With r2SCAN, we obtain for monoclinic Mg3(SeO4)2F2 [#14] an electron effective mass m* of 0.59 m₀.
With r²SCAN+rVV10, we obtain for cubic YSb [#216] a net magnetic moment μ of 0.00 μ_B/atom.
With r2SCAN, we obtain for rhombohedral ordered Sr0.5Ca0.5O [#166] a D_calc of 4.30 g/cm^3, an energy above the convex hull of competing phases of 28 meV/atom and a cohesive energy of 5.46 eV per atom.
With r²SCAN+rVV10, we obtain for pyrite-type AuSb2 a D_calc of 9.73 g/cm^3, an energy above the convex hull of competing phases of -48 meV/atom, a cohesive energy of 3.19 eV per atom and an electronic DOS g(E_F) of 0.40 per eV per atom. In the lab, AuSb2 (Pa-3) shows a density of 9.9 g/cm³ (aurostibnite).
With r2SCAN, we obtain for rhombohedral LiNiF3 [#167] a site magnetic moment (max.) of 1.70 μB, a magnetic polarization J of 0.00 T and an energy of the lowest non-ferromagnetic order relative to the ferromagnetic state of -41 meV per magnetic atom.
Calculations on Na3VMn6Ga2As8 [P-3m1] with r2SCAN yield an enthalpy of formation of -0.47 eV per atom.
With HSE06, we obtain for tetragonal PbNd2S4 [#122] a D_calc of 6.36 g/cm^3 and an energy above the convex hull of competing phases of 29 meV/atom.
Calculations on rhombohedral ZnIn22SnO32 [#160] with r²SCAN+rVV10, for the best-conducting or the mean polarisation (remark: above a zero of ε1 at 1.49 eV that is too damped to count) yield a lowest plasmon energy ħω_p (highest-conductivity or averaged polarization) of 16.55 eV.
With an optimally tuned hybrid (PBE-based, with a spin-orbit correction), we obtain for tetragonal Zn2SnON2 [#119] a computed E_g^dir − E_g (optimally tuned hybrid) of 0.00 eV.
With HSE06, we obtain for rhombohedral AgBiHfTiO6 [#146] a computed band gap of 4.20 eV.
With PBEsol, we obtain for tetragonal HfMnFe2Co4 [#139] a lowest principal resistivity ρ_min at 300 K (phonon scattering only) of 23.23 μΩ cm, a mean spin polarization of the phonon-limited electrical conductivity of 83 %, an unsigned mean current spin polarisation with phonon scattering alone of 83 % and a max. current spin polarization P_max over all directions (e–ph scattering only) of 86 %.
Calculations on tetragonal BeB2CN4 [#121] (temperature: 300, grain: 20) with Boltzmann equation in the hybrid HSE06 yield a direction-averaged lattice thermal conductivity κ_lat at 300 K from the HSE06 phonon BTE of 614.10 W/m-K, a HSE06 Boltzmann-transport lattice thermal conductivity κ_l along the poorest-conducting direction at 300 K of 608.58 W/m-K, a ratio of largest to smallest principal lattice thermal conductivity at 300 K from the phonon Boltzmann equation at the HSE06 level of 1.03, a mean relative phonon linewidth at 300 K (BTE, HSE06) of 0.05 %, a proportion of lattice thermal conductivity due to interband phonon tunnelling at 300 K (Boltzmann transport, HSE06) of 0.05 % and an orientation-averaged phonon thermal conductivity at 300 K for a crystallite size of 20 nm, calculated with the HSE06 hybrid functional of 47.8 W/m-K.
With LDA, we obtain for InGeTe2 [R-3m] a bulk elastic modulus of 56 GPa.
Calculations on orthorhombic Bi2Se3 [#70] (carriers: electrons) with HSE06 with spin-orbit coupling where it matters, at 300 K yield a conduction-band DOS effective mass from HSE06 of 0.42 m₀.
With r2SCAN, we obtain for orthorhombic CaScO(BO3) [#62] a cell volume per atom of 11.5 Å3/atom. Experimentally, CaScO(BO3) (Pnma) has a volume of 11.65 Å³/atom (296 K, diffraction).
Calculations on hcp Re [P63/mmc] with r2SCAN yield a D_calc of 21.04 g/cm^3, an energy above the convex hull of competing phases of 0 meV/atom, a cohesive energy of 7.54 eV per atom and an electronic DOS g(E_F) of 0.71 per eV per atom. As measured, it has a density of 21 g/cm³ (hcp, 293 K) and a cohesive energy of 769.9 kJ/mol, or 7.979 eV per atom (hcp, sublimation enthalpy at 298 K).